DFT results

Compound, Symmetry, Case, Functional, Remark, Result, experiment
orthorhombic Mn2HfTeO8, Cmmm, spins ferromagnetic, HSE06, -, theoretical band gap 0.0 eV, -
orthorhombic C2H6IAs, Pbca, -, HSE06+D3, -, theoretical smallest valence-to-conduction band gap at the same k-point 3.947 eV, -
Mn2Ga5, P4/mbm, +3.6% biaxial strain in the (110) plane, MACE-MPA-0 (machine-learned potential), -, atomic volume 16 Å³ per atom, "unstrained Mn2Ga5 (P4/mbm): volume = 15.19 Å³/atom (293 K, diffraction)"
Y3Pd2In3, P-62m, "-2.4% biaxial strain in the (0001) plane, other dimensions held", PBEsol, -, mean density of states in a window of roughly ±0.2 eV centred on EF 0.616 states/eV per atom; strain energy 17.00 meV atom⁻¹; mean in-plane stress σ∥ (positive = tensile) -5.246 GPa, -
orthorhombic Nb-Cr compound Nb11Cr, Cmmm, -, HSE06, -, mean density of states in a window of roughly ±0.4 eV centred on EF 1.034 states/eV per atom, -
rhombohedral Ru-Pt-Al compound Ru3PtAl4, R-3m, -, TM, -, atomic volume 13 Å³ per atom, -
tetragonal Zr-Ti-Ag-Hg compound Zr4Ti4Ag3Hg, I4mm, -, SevenNet-l3i5 (machine-learned potential), -, bulk modulus 103 GPa, -
tetragonal GaAl4N2As3, I-4m2, -, PBEsol, doubtful, "orientationally averaged electronic relative permittivity εr,∞ 10.00; n_avg (long-wavelength limit, mean over directions) 3.163", -